Computed values

Within DFT-r2SCAN, MnGaSn (space group I4/mmm, No. 139) (ferromagnetic (100) planes stacked antiferromagnetically) is found to have a density of states within about 0.4 eV of the Fermi energy of 0.442 states/eV per atom, a max. atomic spin moment ms of 3.637 μB and an energy referenced to the solution from a ferromagnetic initial guess of -8.83 meV per Mn atom. Within DFT-HSE06, In3Ga3PSb5 (space group Pmm2, No. 25) (biaxial ε∥ = -1.2%, (001) plane) is found to have a density of states within about 0.4 eV of the Fermi energy of 0.314 states/eV per atom. Within DFT-HSE06, Nb2NiAl3 (space group P63/mmc) (+2.4% biaxial strain in the (10-10) plane) is found to have a density of states within about 0.4 eV of the Fermi energy of 0.313 states/eV per atom. RuNi5Si6 (space group Pmm2, No. 25) was studied in DFT-HSE06, where its density of states within about 0.4 eV of the Fermi energy equals 0.182 states/eV per atom. In the lab, Ce3Te4 (I-43d) shows an ordered moment of 0.66 μB (for Ce, 1.5 K, neutron powder diffraction). Within DFT-HSE06, Ce3Te4 (space group I-43d) (remark: doubtful: the run may have ended in a false, metastable or unconverged electronic or spin state) is found to have a density of states within about 0.4 eV of the Fermi energy of 0.942 states/eV per atom, a near-EF spin polarization of 97.90 % and a max. atomic spin moment ms of 1.223 μB. ordered Zr0.5Ti0.5N (space group C2/m, No. 12) was studied in r2SCAN+D3(BJ)-ATM, where its density of states within about 0.4 eV of the Fermi energy equals 0.386 states/eV per atom and its total-energy difference E − E(ordered C2) equals -10.20 meV/atom. Within WC, RuBi2O6 (space group C2/m, No. 12) is found to have a density of states within about 0.4 eV of the Fermi energy of 0.341 states/eV per atom. Within GAM, Fe5PtPdNi (space group Immm, No. 71) is found to have a density of states within about 0.4 eV of the Fermi energy of 0.868 states/eV per atom, a near-EF spin polarization of -68.61 % and a max. atomic spin moment ms of 2.931 μB.